Comparing methods with experiment: band gap

Th3P4-type U3As4: measured: 0 eV (Th3P4 type, metallic, no gap) | calculated: r2SCAN 0.00 eV; PBE 0.00 eV; r2SCAN+rVV10 0.00 eV
L21-Ni2TiAl: measured: 0 eV (Heusler, a metal, no gap) | calculated: LDA 0.00 eV; HSE06 0.00 eV; WC 0.00 eV; RPBE 0.00 eV; PBE 0.00 eV
LaCoAsO (P4/nmm): measured: 0 eV (metallic, no gap) | calculated: r2SCAN 0.00 eV
MnP-type VAs: measured: 0 eV (metallic, no gap) | calculated: PBEsol 0.00 eV; LDA 0.00 eV; PBE 0.00 eV
NaH3Se2O6 (P21/c): measured: 4.9 eV (optical gap, single crystal, 298 K, approximate value, optical absorption edge); 4.95 eV (optical gap, α, single crystal, 293 K, optical absorption edge) | calculated: r2SCAN 4.74 eV; GW (G₀W₀@r2SCAN) 7.34 eV; PBE0 6.76 eV; HSE06 5.77 eV; LDA 4.21 eV
TiOCl (Pmmn): measured: 1.8 eV; 2.0 eV (orthorhombic FeOCl type, optical spectroscopy) | calculated: PBE0 3.09 eV; LDA 0.00 eV; GW (G₀W₀@r2SCAN) 1.83 eV; r2SCAN 0.35 eV; PBEsol 0.00 eV
VO2(M2): measured: 0.6 eV (give or take 0.1, in a phase that strain holds, at an unstated temperature, by infrared spectroscopy and ellipsometry, on a twinned crystal) | calculated: r2SCAN+U 0.45 eV; HSE06 1.87 eV; GW (G₀W₀@HSE06) 1.75 eV
cubic CoSe2 (Pa-3): measured: 0 eV (a metal, no gap) | calculated: r2SCAN 0.00 eV; HSE06 0.00 eV; PBE 0.00 eV; PBE0 0.36 eV; BEEF-vdW 0.00 eV